First-principles data

Task: estimate the DFT-PBEsol result for Mn3PtAu2Sb3 in P3m1.
Answer: calculated bandgap energy 0.0 eV

Task: estimate the GW (G0W0 from PBE) result for ordered Si$_{0.5}$Ge$_{0.5}$ in Pmma, #51.
Answer: calculated bandgap energy 0.9 eV
Experiment gives Si0.5Ge0.5 (alloy, amorphous) an optical gap of 1.45 eV (film, hydrogenated a-Si,Ge:H, about 50 at.% Ge, glow discharge, Tauc plot).

Task: estimate the mBJ result for SnSi2Se6 in C2.
Answer: calculated bandgap energy 1.3 eV

Q: What does HSEsol give for Sc$_2$CS in P3m1, #156?
A: The calculated bandgap energy is 2.1 eV.

Task: estimate the WC result for CoNi$_3$ in R$\bar{3}$m, #166 (-1.5% [0001] uniaxial strain, lateral dimensions fixed).
Answer: magnetic moment 0.9 μB per atom
In the lab, unstrained CoNi3 (Fm-3m) shows a saturation moment per atom of 0.9 μB (extrapolated to 0 K and infinite field, magnetic induction).

Q: What does EAM (force field) give for Fe$_2$Co$_3$Ni$_3$ in P4mm, #99?
A: The elastic modulus C$_{44}$ is 107.5 GPa.

Task: estimate the DFT-PBEsol result for ordered Cd$_{0.5}$Hg$_{0.5}$ZrS$_3$ in R32, #155 (-0.8% biaxial strain parallel to (0001)).
Answer: ε$_{zz}$ (z normal to the (0001) plane) 1.095 %

Task: estimate the rigid-ion Morse (force field) result for SnO2 in P6222 (remark: without LO-TO splitting).
Answer: highest phonon wavenumber at q = 0 (without LO–TO splitting) 902 cm⁻¹
When SnO2 (rutile, P42/mnm) is measured, the highest zone-centre phonon is 777 cm⁻¹ (single crystal, B2g mode).

Task: estimate the SevenNet-0 (machine-learned potential) result for ordered Ta$_{0.5}$Nb$_{0.5}$O$_2$ in P2$_1$/c, #14.
Answer: K$_0$ 213 GPa

Task: estimate the DFT-PBEsol result for TaNb$_4$VN$_6$ in P$\bar{6}$, #174 (under uniaxial strain of +1% in the [1$\bar{1}$00] direction).
Answer: atomic volume 11 Å³/atom

Task: estimate the MEAM (force field) result for alpha-Cr.
Answer: atomic volume 12 Å³/atom
In experiments on Cr (Im-3m), the volume is 11.99 Å³/atom (diffraction).

Q: What does DFT-PBEsol give for Sr2HfPbO6 in Pmm2?
A: The atomic volume is 14 Å³/atom.

Q: What does DFT-PBEsol give for MoAu7 in Fm-3m?
A: The formation enthalpy is 0.2 eV atom⁻¹.

Q: What does DFT-PBEsol give for SbO2 in P42/mnm?
A: The atomic volume is 13 Å³/atom.
As measured, SbO2 (Pna21) has a volume of 12.83 Å³/atom (diffraction).

Task: estimate the PET-OMat-S (machine-learned potential) result for spinel MgSc$_2$S$_4$ (-3% biaxial strain parallel to (001)).
Answer: atomic volume 21 Å³/atom
Measurements on unstrained MgSc2S4 (Fd-3m) find a volume of 21.43 Å³/atom (diffraction).

Task: estimate the DFT-r2SCAN result for tetragonal BaTiO3 in P4mm (remark: doubtful: it includes the strain energy of another functional's geometry).
Answer: ΔE relative to R3m 0.47 meV/atom

Task: estimate the PET-OMat-S (machine-learned potential) result for ordered Ba$_{1.5}$Sr$_{0.5}$Bi in Immm, #71 (-1.5% biaxial strain parallel to (010)).
Answer: strain energy 2.849 meV/atom and mean in-plane normal stress in the tension-positive convention -0.689 GPa

Task: estimate the rVV10 result for Al$_2$NP in P$\bar{3}$m1, #164.
Answer: formation enthalpy -0.3 eV atom⁻¹

Task: estimate the DFT-PBEsol result for Pb4SSe3 in P4/mmm (-1.5% uniaxial strain along [001]) (remark: doubtful: the gap is so narrow that the bands may be crossed or inverted).
Answer: calculated minimum direct band gap 0.080 eV

Task: estimate the PBE+rVV10L result for ordered Sc$_{0.6}$In$_{0.4}$N in R$\bar{3}$m, #166.
Answer: calculated bandgap energy 1.2 eV

Task: estimate the PET-MAD-S 1.6 (machine-learned potential) result for InLiO in P4/mmm, #123 (-0.8% biaxial strain parallel to (110)).
Answer: atomic volume 13 Å³/atom

Q: What does SevenNet-l3i5 (machine-learned potential) give for Sr$_2$ZrSnO$_6$ in Fm$\bar{3}$m, #225?
A: The formation enthalpy is -2.7 eV atom⁻¹.

Q: What does MS2 give for FeB-type TiSi (P = 20 GPa)?
A: The calculated bandgap energy is 0.0 eV.
In experiments on TiSi (Pnma) at ambient pressure, the band gap is 0 eV (metallic, no gap).

Q: What does GW (G0W0 from PBE) give for alpha-cristobalite-like CO$_2$?
A: The calculated minimum direct band gap is 9.946 eV.